DFT results

Compound	Symmetry	System	Theory	Remark	Result	experimental value
Al4As3Sb	R3m	at 8 GPa	PBE	-	a-axis lattice constant 3.998 Å; c lattice constant 39.29 Å; ρ 4.164 g/cc; mean nearest-neighbour distance 2.424 Å; distance from arsenic to the closest atom in its first coordination shell 2.399 Å; maximum first-shell As–neighbour separation r_max 2.428 Å	-
Cs4HfTiCl12	R-3m	-	PBE	-	lowest zone-center optical phonon frequency (negative if imaginary) 22.20 cm-1	-
MgSnO2	P4/nmm	-	MACE-MPA-0+D3(BJ) (machine-learned potential)	-	V/N 14 Å³/atom	-
zincblende SnGe	-	-	GFN1-xTB (tight binding)	-	V/N 28 Å³/atom	-
Ti4HCl	P2/m	-	PET-OMat-S (machine-learned potential)	-	bulk elastic modulus 103 GPa	-
LaScAl2O6	Imm2	+1.5% equibiaxial strain in (010)	PET-OMat-S+D3(BJ) (machine-learned potential)	-	V/N 10 Å³/atom	-
CdCoF4	Cmmm	antiferromagnetic order between adjacent (010) planes	HSE03	-	largest atomic spin magnetic moment 2.781 μ_B	-
Sc5Al3N8	P2/m	ordered, space group Pm, 54% unlike pairs	MACE-MPA-0 (machine-learned potential)	-	ΔE_f -1.6 eV per atom	-
SrCaRu2O6	Amm2	-	PBEsol	doubtful: the k-mesh, or the interpolation on it, may be too coarse	magnetization M 0.0 Bohr magnetons per atom	-
InGaSSe	-	isolated sheet	PET-OMat-S+D3(BJ) (machine-learned potential)	without LO-TO splitting	maximum zone-center phonon frequency (no LO-TO splitting) 299 cm-1	-
GaB2N2P	Amm2	-	LDA	doubtful	direction-averaged hole mass m_h (harmonic mean) 0.665 m_0	-
MoRe	R-3m	at 16 GPa	optB88-vdW	-	N(E) within ~0.2 eV of E_F 0.857 states/eV per atom; average Fermi velocity 6.830 10⁵ m/s	-
HfSnSi2O8	Immm	-	PBE	-	V/N 10 Å³/atom	-
KHF2	I4/mcm	+2.4% equibiaxial strain in (110)	LDA	-	V/N 13 Å³/atom	unstrained KHF2 (I4/mcm): volume 13.68 Å³/atom (diffraction)
GaAlNP	Pmm2	(001) biaxial strain, ε_∥ = +1%, ε_⊥ = 0	PBE	-	theoretical band gap 0.0 eV	-
O3-NaScO2	R-3m	+4.5% biaxial strain in the (0001) plane	PBEsol	-	V/N 12 Å³/atom	unstrained NaScO2 (R-3m): volume 11.77 Å³/atom (diffraction)
NbTaP2	P-6m2	-	r2SCAN	-	V/N 16 Å³/atom	-
TiGeO4	Cmmm	-	PBE	-	ΔE_f -2.3 eV per atom	-
AuAg3In2	P-6m2	8 GPa	PBEsol	-	a-axis lattice constant 4.633 Å; c lattice constant 5.597 Å; ρ 11.97 g/cc; mean nearest-neighbour distance 2.707 Å; distance from indium to the closest atom in its first coordination shell 2.675 Å; maximum first-shell In–neighbour separation r_max 3.025 Å	-
Ca2AgGe	Amm2	-	LAK	doubtful: it includes the strain energy of another functional's geometry	ΔE_f -0.3 eV per atom	-
Rb2TaNbO6	Pmm2	-	PBE	-	conduction-band effective mass 0.55 m_0	-
WTiN	Pmn21	-	PET-OMat-S (machine-learned potential)	without LO-TO splitting	maximum zone-center phonon frequency (no LO-TO splitting) 632 cm-1	-
Si2GeSn	P-4m2	-	PBEsol	-	V/N 24 Å³/atom	-
WO3	P-421m	-	r2SCAN	doubtful: it includes the strain energy of another functional's geometry	ΔE_f -2.3 eV per atom	WO3 (P21/c): formation enthalpy -201.45 kcal/mol (298 K, yellow form)
Hf3Si3N8	P-6	-	r2SCAN	-	second-order elastic constant C13 100.9 GPa; second-order elastic constant C33 337.5 GPa; second-order elastic constant C44 34.26 GPa; Poisson's ratio from the Hill-averaged bulk and shear moduli 0.376; longitudinal sound speed in the polycrystalline material 6.006 km/s; transverse elastic wave velocity in the polycrystal 2.677 km/s	-
SnSi3C4	P3m1	-3% equibiaxial strain in (0001)	GFN1-xTB (tight binding)	-	V/N 11 Å³/atom	-
Ge3N4	I-43d	at 6 GPa	PBEsol	-	theoretical band gap 2.2 eV	-
GeSi9	R3m	+2% [1-100] uniaxial strain	PBE	-	V/N 21 Å³/atom	-
TiIrSi	Pnma	+1.2% [010] uniaxial strain	PBEsol	-	maximum first-shell Si–neighbour separation r_max 2.716 Å; average transverse strain -0.381 %	-
LaCrGe3	P63/mmc	+3% equibiaxial strain in (10-10)	r2SCAN	-	N(E) within ~0.2 eV of E_F 0.439 states/eV per atom; spin polarization ratio near the Fermi energy 40.72 %; largest atomic spin magnetic moment 2.416 μ_B	unstrained LaCrGe3 (hexagonal BaNiO3-type, P63/mmc): ordered moment 1.22 μB (for Cr, neutron diffraction)
Hf2SnGeO8	Immm	(001) biaxial strain, ε_∥ = -2.4%, ε_⊥ = 0	PBE	-	direction-averaged hole mass m_h (harmonic mean) 1.715 m_0; strain energy per atom 26.89 meV per atom; avg. in-plane stress (+ = tension) -15.75 GPa	-
TiTaSnTe6	P3m1	4 GPa	vdW-DF-C09	-	N(E) within ~0.2 eV of E_F 0.597 states/eV per atom	-